First-principles data

crystal, space group, method, volume [Å³ per atom], experiment
cubic SnIn2S4, "Fd-3m, cubic", DFT-r2SCAN, 26, -
CaPt3Ge2, P6/mmm, DFT-r2SCAN, 18, -
orthorhombic VErO3, "Pnma, orthorhombic", r2SCAN+U, 11, -
Nb2IrB2, P4/mnc, DFT-PBE, 12, -
cubic AlCo4Fe3, "Im-3m, cubic", DFT-r2SCAN, 11, -
NiMo2O7, R-3, DFT-PBE, 19, -
orthorhombic AcNaO2, "Pnma, orthorhombic", DFT-r2SCAN, 18, -
hexagonal BiSnK, "P63mc, hexagonal", r2SCAN+rVV10, 38, -
ThScSi, I4/mmm, DFT-r2SCAN, 24, -
KMo2Br7, Fmm2, r2SCAN+rVV10, 28, -
tetragonal Al6NiTb2, "I4/mmm, tetragonal", DFT-r2SCAN, 19, -
γ-iron(II) orthosilicate, "Fd-3m, cubic", DFT-r2SCAN, 10, "volume 9.98 Å³/atom (296 K, diffraction)"